magnesium metasilicate (space group R-3c, #167); PBE; E_form: -2.54 eV atom⁻¹; vs experiment: MgSiO3 (enstatite (orthorhombic), Pbca): formation enthalpy = -1545.6 kJ/mol (298.15 K)
LiSrP (space group P63/mmc); the RPA on formation and cohesion (on PBEsol's orbitals); ΔEf^RPA: -1.12 eV atom⁻¹; cohesive energy in the random-phase approximation: 3.23 eV atom⁻¹
Co5Pt13Sn2 (space group P4/mmm); PBE; largest atomic magnetic moment: 2.23 Bohr magnetons; magnetization: 0.00 T; absolute spin polarisation at the Fermi level: 0.0 %; FM stabilisation energy against the most favourable competing order: -11 meV per magnetic atom
RbAgTiTe3 (space group P21/m, #11); r2SCAN+rVV10; E_form: -0.80 eV atom⁻¹
BeH2F2 (space group P43212); PBE; ρ: 1.70 g/cm3; formation energy ΔEcp relative to the most competing phases: 22 meV per atom; cohesion energy: 4.05 eV atom⁻¹
BaO2H2(O2) (space group C2/c, #15); r2SCAN; ρ: 4.36 g/cm3; formation energy ΔEcp relative to the most competing phases: 214 meV per atom; cohesion energy: 3.76 eV atom⁻¹; vs experiment: BaO2H2(O2) (phase not stated): density = 4.04 g/cm³ (monoclinic)
pyrite-type cobalt phosphosulphide; r2SCAN+rVV10; volume: 13.1 Å^3/atom
alpha-Al2O3 (space group R-3c); r2SCAN; volume: 8.5 Å^3/atom; vs experiment: volume = 8.49 Å³/atom (diffraction)
VRh2Pd2 (space group Cmcm, #63); r2SCAN; bulk elastic modulus: 230 GPa
Be11C4N2 (space group C2/m, #12); r2SCAN; volume: 7.3 Å^3/atom
RbTaB2O6 (space group Pmn21); r2SCAN, harmonic; lowest zone-center optical phonon frequency from r2SCAN (imaginary modes shown as negative): -10 cm^-1; r2SCAN frequency of the highest-lying Γ phonon before the LO-TO correction: 1529 cm^-1; lowest cell-doubling phonon frequency (r2SCAN, negative if imaginary): -41 cm^-1; r²SCAN minimum phonon frequency (negative if imaginary, otherwise set to 0): -41 cm^-1; r²SCAN maximum phonon frequency ω_max: 1539 cm^-1
Tb3Hf2B10 (space group P6/mmm); PBE (remark: 4f levels left out); calculated Eg: 0.00 eV
Cs2Nb2O3N2 (space group C2/m, #12); r2SCAN; volume: 19.3 Å^3/atom
SrNi2Ge2 (space group I4/mmm, #139); r2SCAN; ρ: 6.52 g/cm3; formation energy ΔEcp relative to the most competing phases: -22 meV per atom; cohesion energy: 4.29 eV atom⁻¹; density of states at the Fermi level: 0.59 per eV per atom
TiVBe3 (space group P4/mmm, #123); r2SCAN; ρ: 3.83 g/cm3; formation energy ΔEcp relative to the most competing phases: 133 meV per atom; cohesion energy: 4.24 eV atom⁻¹; density of states at the Fermi level: 0.32 per eV per atom
Li2CoW2O8 (space group P-1, #2); r2SCAN+U; ρ: 6.95 g/cm3; formation energy ΔEcp relative to the most competing phases: -10 meV per atom
CaIrZn2 (space group Cmcm); r2SCAN; ρ: 7.98 g/cm3; cohesion energy: 3.43 eV atom⁻¹; density of states at the Fermi level: 0.45 per eV per atom
plumbous fluoride (space group I4/mmm, #139); PBE; volume: 15.3 Å^3/atom; vs experiment: PbF2 (Fm-3m): volume = 17.38 Å³/atom (diffraction)
PtIn2Cl6 (space group Fm-3m, #225); r2SCAN+rVV10; E_form: -0.91 eV atom⁻¹
Cs2TlBiBr6 (space group C2/m, #12); evGW0 from r2SCAN; minimum vertical QP gap in eigenvalue-only self-consistent GW with fixed W (evGW0): 5.32 eV
NaFe(SeO3)2 (space group P21/c, #14); r2SCAN; largest atomic magnetic moment: 3.95 Bohr magnetons; magnetization: 0.00 T; FM stabilisation energy against the most favourable competing order: -9 meV per magnetic atom
KMgFeH7 (space group Cmme, #67); PBE; calculated minimum vertical gap between the valence and conduction bands: 1.94 eV
LaLuF6 (space group C2, #5); r2SCAN; E_form: -4.40 eV atom⁻¹
Eu2AlF7 (space group C2/m, #12); PBE; ρ: 5.24 g/cm3; formation energy ΔEcp relative to the most competing phases: 11 meV per atom; cohesion energy: 5.21 eV atom⁻¹